Calculated properties

* Ru2CoPtNi2 (space group P4mm): PET-OMat-S (machine-learned potential) elastic constant C44 147.9 GPa, Poisson's ratio (Hill average) 0.282, longitudinal speed of sound in a polycrystal 5.404 km/s, transverse speed of sound in a polycrystal 2.975 km/s, elastic Debye temperature 424.4 K
* Sr2CuF6 (space group Cmce), -1% uniaxial strain along [100]: r2SCAN lattice constant a 16.27 Å, lattice constant b 5.742 Å, lattice constant c 5.738 Å, density 4.372 g/cm³, mean distance to the nearest neighbour 2.145 Å, shortest distance from Cu to its first shell of neighbours 1.890 Å [experimental value: Sr2CuF6 (Cmce): a = 16.446, b = 5.708, c = 5.708 Å (diffraction, on the paper's own axes); unstrained Sr2CuF6 (P-4b2): density 4.29 g/cm³ (powder, direct density measurement)]
* Mg5SSeTe3 (space group R3m): MACE-MPA-0+D3(BJ) (machine-learned potential) volume 29.4 Å³ per atom
* SnMnS3 (space group P21/m): LDA net magnetic moment 0.53 μB per atom
* CaRhO6Br (space group P312), on the lattice of SrRhO6Br: r2SCAN (remark: doubtful: two programs disagree under PBEsol) mean electron effective mass 1.82 electron masses
* PbSn2ZnTe4 (space group P4mm): MS-B86bl density of states within about 0.2 eV of the Fermi level 0.173 states/eV per atom
* Ge3Cl8 (space group F-43c), at 6 GPa: r2SCAN+D3(BJ) mean electron effective mass 1.53 electron masses
* Cr8InGa (space group P4/m), +3% shear strain between [110] and [001]: r2SCAN net magnetic moment 0.00 μB per atom
* Cu3Se2 (space group R32), +3.6% biaxial strain in the (0001) plane, other dimensions held: LDA theoretical band gap 0.00 eV
* tungsten disulfide, two-dimensional structure, +0.5% biaxial strain in its plane: GFN1-xTB (tight binding) lowest optical phonon at the zone centre (negative if imaginary) 306.6 cm⁻¹
* Fe3PtPd4 (space group Pmmm): PET-OMat-S (machine-learned potential) lowest optical phonon at the zone centre (negative if imaginary) 55.96 cm⁻¹
* NaCl-type gallium telluride, +1.5% uniaxial strain along [001], other dimensions held: OFR2 density of states within about 0.2 eV of the Fermi level 0.404 states/eV per atom, mean Fermi velocity 11.09 10⁵ m/s, energy relative to the unstrained cell 0.705 meV/atom, uniaxial stress, positive in tension 1.307 GPa
* AuC2N3 (space group Cmcm): DD-r2SCANH theoretical band gap 3.94 eV
* CaGaP2O8 (space group C2/m): r2SCAN density of states within about 0.4 eV of the Fermi level 0.556 states/eV per atom
* Mg2CuAlSe4 (space group I-42m): r2SCAN elastic Debye temperature 275.9 K
* Ag9Li (space group Pmmm): PBEsol density of states within about 0.2 eV of the Fermi level 0.262 states/eV per atom